Calculated properties

crystal & symmetry & theory & result & expt. \\
\hline
NpU2Na3S6 & C2/m, no. 12 & r2SCAN & mean atomic volume 23.9 Å³/atom & - \\
KGaGeS4 & P21 & r2SCAN+rVV10 & energy above the convex hull 0.0 meV/atom; cohesive energy 3.81 eV per atom; D_calc 2.85 g/cm3 & - \\
V2Ca2O7 & C2/m, no. 12 & HSE06 & calculated E_g (direct) 4.93 eV; calculated energy gap including spin-orbit interaction 4.78 eV & V2Ca2O7 (P-1): band gap 2.67 eV (powder, UV-visible absorption edge) \\
AgMnSe2O8 & P-1, no. 2 & r2SCAN shifted to the HSE06 gap & static refractive index n(0) 1.91; optical permittivity ε_opt 3.65; 589 nm refractive index 1.96; optical birefringence (λ → ∞) 0.091; birefringence at a wavelength of 589 nm 0.106; ν_d 27 & - \\